DFT results

1. WCo3PtNi3 (space group P-4m2): DFT-PBEsol magnetic moment 0.40 μB per atom
2. ordered Ge₀.₁₂₅Si₀.₈₇₅ (space group Pm): DFT-HSE06 theoretical smallest direct gap 0.985 eV
3. rock-salt TiN (space group Fm-3m): DFT-PBE volume 9.6 Å³ per atom; vs experiment: volume 9.51 Å³/atom (diffraction)
4. Al₈Cr₄La (space group I4/mmm): DFT-PBE volume 16.0 Å³ per atom
5. NaLiS2 (space group P3m1), +1.5% biaxial strain in the (0001) plane, other dimensions held: GW (G₀W₀@PBE) theoretical smallest direct gap 2.839 eV
6. CsSrBr3 (space group P1), at 1 GPa: PBE+D3(BJ) electron effective mass 0.36 electron masses
7. ordered Ti₀.₅Hf₀.₅Se₂ (space group P6̄m2): DFT (LDA) (remark: doubtful: it includes the strain energy of another functional's geometry) formation energy -1.11 eV per atom
8. InSc₂N₃ (space group P3̄m1), under uniaxial strain of +2% in the [0001] direction: DFT-r2SCAN lowest optical phonon at the zone centre (negative if imaginary) 115.7 cm⁻¹, mean electronic relative permittivity 8.444, long-wavelength refractive index (mean over directions) 2.906, birefringence (extraordinary less ordinary index) -0.009
9. Pb5STe4 (space group I4/mmm), at 4.5 GPa: DFT-PBEsol lattice constant a 4.374 Å, lattice constant c 30.83 Å, density 8.887 g/cm³, mean distance to the nearest neighbour 3.026 Å, shortest distance from Pb to its first shell of neighbours 2.853 Å, longest distance from Pb to its first shell of neighbours 3.187 Å
10. Sb (space group Pm-3m): r²SCAN+D3(BJ) volume 28.6 Å³ per atom; vs experiment: volume 31.55 Å³/atom (diffraction)
11. MgH₂TeO₅ (space group C2/c): DFT-PBEsol (remark: without LO-TO splitting) highest zone-center phonon 3094 cm⁻¹
12. 2H-carborundum (space group P6₃mc), initialized in the wurtzite phase: DFT-PBEsol formation energy -0.27 eV per atom; vs experiment: SiC (phase not stated): formation enthalpy -15 kcal/mol (298 K)